First-principles data

| Crystal | Space group | Case | Theory | Remark | Result | experiment |
|---|---|---|---|---|---|---|
| PtS6Sn2 | C2/m | 2D slab, 1 layer | r²SCAN+D3(BJ) | - | conduction band minimum below the vacuum level 4.87 eV | - |
| tetradymite-type Bi2Se2Te | - | sulfur substituting for tellurium, 1 in 7 | optB88-vdW | - | calculated largest E_g near the Fermi energy 0.695 eV; calculated highest occupied to lowest unoccupied eigenvalue gap 0.695 eV | undoped Bi2Se2Te (alloy, R-3m): band gap = 0.25 eV (ARPES at 10-80 K) |
| MoNbW6 | Cmmm | tantalum substituting for niobium, 1 in 4 | r²SCAN+SOC | doubtful: it includes the strain energy of another functional's geometry | substitution energy E_sub -0.17 eV | - |
| Cu9MgSn2 | C2/m | neutral copper-site vacancy (site 3 of 3), 36-atom cell, from the pure elements | DFT (r2SCAN) | - | E_form 0.89 eV | - |
| Ir2Si2U | P4/nmm | (100)-oriented surface, 4.1 Å film | DFT (PBEsol) | not the ground state | electronic DOS in a window of about ±0.2 eV centered on the Fermi energy 1.379 states/eV per atom; spin polarization near the Fermi level 66.65 %; max. atomic spin moment m_s 1.568 μ_B | - |
| BBi2Sc4 | I4/mmm | (001)-oriented surface, 15.0 Å film | DFT (r2SCAN) | - | mean nearest-neighbor separation 2.530 angstrom; z_max − z_min of the slab's atomic positions 12.11 angstrom; smallest interatomic separation 2.260 angstrom | - |
| CaMgGe | Pnma | (001) surface, 12.4 Å film | DFT (LDA) | - | electron work function 2.55 eV | - |
| Al4ScY5 | P4/mmm | (110)-oriented surface, 10.1 Å film | DFT (r2SCAN) | - | mean nearest-neighbor separation 3.093 angstrom; z_max − z_min of the slab's atomic positions 8.076 angstrom; smallest interatomic separation 3.003 angstrom | - |
| MgTi2O4 | I41/amd | - | DFT (r2SCAN) | - | a 5.978 angstrom; c lattice constant 8.454 angstrom | - |
| Hf2SeTe3 | P-3m1 | - | rev-vdW-DF2 | - | Hill-averaged shear modulus G_H 20.12 GPa; polycrystalline Young's modulus (Hill) 48.11 GPa; elastic stiffness c11 84.51 GPa; elastic stiffness c12 15.69 GPa; elastic stiffness c13 8.32 GPa; elastic stiffness c33 31.48 GPa | - |
| Cl2SiSr3 | Immm | (100)-oriented surface, 12.2 Å film | HISS | - | IP 2.63 eV | - |
| FrLuS2 | P63/mmc | (11-20)-oriented surface, 9.9 Å film | HSE12 | - | conduction band minimum below the vacuum level 1.27 eV | - |
| BiNO4 | Aem2 | sheet, 2 layers | rVV10 | - | cleaving energy 0.33 J/m2 | - |
| Hf2S2SeTe | - | 2D slab | hybrid DFT (HSE06) | - | IP 5.85 eV | - |
| Pb5S4Se | I4/m | (001)-oriented surface, 11.9 Å film | AM05 | - | IP 4.45 eV | - |
| Au2BaCaMg | I-4m2 | silver substituting for magnesium, 1 in 5 | hybrid DFT (HSE06) | - | substitution energy E_sub -0.05 eV | - |
| Al12Mo2NbTi | I4/mmm | neutral molybdenum-site vacancy, 32-atom cell | OFR2 | - | electronic DOS in a window of about ±0.4 eV centered on the Fermi energy 0.284 states/eV per atom | - |
| Mo2N6TaW3 | Cm | neutral molybdenum-site vacancy (site 1 of 2), 36-atom cell | DFT (PBEsol) | - | electronic DOS in a window of about ±0.4 eV centered on the Fermi energy 0.376 states/eV per atom | - |
| MgCdZn4O6 | P3 | neutral Cd interstitial, 36-atom cell, from the pure elements | DFT (r2SCAN) | doubtful | E_form 4.21 eV | - |
| Au2CuNi3Sn6 | P-31m | (10-10)-oriented surface, 18.3 Å film | DFT (r2SCAN) | - | mean nearest-neighbor separation 2.587 angstrom; z_max − z_min of the slab's atomic positions 16.29 angstrom; smallest interatomic separation 2.533 angstrom | - |
| MnNiSn | P63/mmc | - | PET-OMat-S (machine-learned potential) | - | min. optical phonon freq. at Γ (imag. as negative) 50.12 cm^-1 | - |
| Ag2Au8Cr | P-1 | (001)-oriented surface, 22.7 Å film | PET-OMat-S (machine-learned potential) | not the ground state | surface energy 0.94 J/m2 | - |
| L12 Fe3Ge | - | - | optPBE-vdW | - | electronic DOS in a window of about ±0.4 eV centered on the Fermi energy 0.943 states/eV per atom; spin polarization near the Fermi level -48.12 %; max. atomic spin moment m_s 2.177 μ_B | ordered moment = 2.2 μB (for Fe, by magnetisation measurements) |
| Co2PtW | I-4m2 | (100)-oriented surface, 7.3 Å film | DFT (PBEsol) | - | net spin moment 0.40 μB/atom | - |